Calculated properties

- LuCoAl2 (Cmcm): DFT-PBEsol bulk modulus K 105 GPa
- monoclinic C34H22S4 (C2/m): DFT (LDA) (remark: doubtful: the cell may not be fully relaxed) electron effective mass 1.87 m_0
- ilmenite-type MgGeO3 (R-3), +1% uniaxial strain along [0001]: WC computed energy band gap 4.04 eV [measured: unstrained MgGeO3 (Pbca): optical gap = 5.68 eV (polycrystal, 295 K, diffuse reflectance)]
- AgSbSe (Pnma), -0.8% uniaxial strain along [001]: DFT (r2SCAN) energy relative to the unstrained structure 0.146 meV atom⁻¹, σ (uniaxial, tension positive) -0.197 GPa
- gamma′-Ni3Al (Pm-3m): DFT (LDA) (remark: doubtful: the run may have ended in a false, metastable or unconverged electronic or spin state) net magnetic moment μ 0.00 μB/atom [measured: saturation moment per atom = 0.0575 μB (L12)]
- tetragonal Al4 Mn1 (I4/m): PET-OMat-S (machine-learned potential) elastic constant C44 54.78 GPa, Poisson's ratio (Voigt–Reuss–Hill average) 0.255, speed of sound (longitudinal, polycrystalline) 6.589 km s⁻¹, aggregate shear-wave velocity V_S 3.780 km s⁻¹, Θ_D (elastic) 513.0 K
- orthorhombic Ag2 Ba1 Se2 Si1 Te2 (Fmm2): DFT (LDA) (remark: doubtful: it includes the strain energy of another functional's geometry) formation enthalpy -0.57 eV atom⁻¹
- rhombohedral Pb4 S1 Te3 (R-3m), (0001) plane strained biaxially by -3%: PET-MAD-S 1.6 (machine-learned potential) atomic volume 32.0 Å^3/atom
- monoclinic Lu1 Nb1 Se4 (C2/c), (001) plane strained biaxially by -1%: DFT-PBEsol atomic volume 23.0 Å^3/atom
- rhombohedral C1 O1 Te1 (R3m), uniaxial [11-20] strain of +2%: rVV10 computed E_g^dir 2.707 eV
- rhombohedral Hg1 Pb5 S1 Se5 (R3): PET-MAD-S 1.6 (machine-learned potential) atomic volume 34.5 Å^3/atom
- orthorhombic Co2 Ge1 Nb2 Si1 (Pmc2_1): PET-OMat-S (machine-learned potential) formation enthalpy -0.59 eV atom⁻¹
- Co5CuAl4 (P4/mmm), at 5 GPa: rVV10 computed energy band gap 0.00 eV
- monoclinic antimony arsenide (C2/c): r2SCAN+D3(BJ) (remark: doubtful: the cells may differ in a second way, such as a distortion that only some of them made, so their differences needn't come from the stated change) DOS within ~0.4 eV of E_F 0.157 states/eV per atom, energy relative to the ordered Imm2 structure 26.05 meV atom⁻¹
- tetragonal Ag1 Cu1 Ge1 Hg1 S4 (I-4), uniaxial [100] strain of -3%: r2SCAN+D3(BJ) computed E_g^dir 0.331 eV
- tetragonal Fe1 Ga2 Hf1 Mn1 (I-4m2), lattice parameters set to MnFeHfSi2 values: DFT (LDA) DOS within ~0.2 eV of E_F 0.643 states/eV per atom, spin polarization near E_F -19.54 %, maximum local spin moment 1.924 Bohr magnetons, MAE per atom (> 0 for easy axis) 0.232 meV atom⁻¹, magnetocrystalline anisotropy energy per unit volume (positive values favor an easy axis) 2.813 MJ/m³, orbital magnetic moment μ_L of the most magnetic species 0.016 Bohr magnetons
- orthorhombic monochlorogermane (Cmc2_1), pressurized to 4 GPa: DFT (LDA) (remark: without LO-TO splitting) highest Γ-point phonon frequency 2208 1/cm
- PbAs (P63/mmc): optPBE-vdW formation enthalpy 0.09 eV atom⁻¹
- La3CeCu2O8 (Amm2): DFT-PBEsol longest Ce–X distance (X = first-shell neighbor) 2.257 Å
- Sc5Hf3O8 (R-3m): r2SCAN+rVV10 DOS within ~0.4 eV of E_F 0.395 states/eV per atom
- orthorhombic C3 Pb3 Si2 (Fmm2): vdW-DF2 atomic volume 23.0 Å^3/atom
- HfTiSi4 (F222), -2.4% biaxial strain in the (001) plane: DFT-PBEsol DOS within ~0.2 eV of E_F 0.340 states/eV per atom, average in-plane normal stress (+ tensile, − compressive) -9.647 GPa
- orthorhombic Cu5 Pd4 (Immm): hybrid DFT (HSE06) formation enthalpy -0.17 eV atom⁻¹
- rhombohedral Al1 In3 Sb4 (R-3m): DFT (r2SCAN) theoretical density 6.586 g cm⁻³, mean distance to the closest neighbouring atom 2.972 Å, length of lattice vector a 4.254 Å, unit-cell edge length c 41.43 Å, average of the 6 shortest interatomic distances from the Sb site 3.004 Å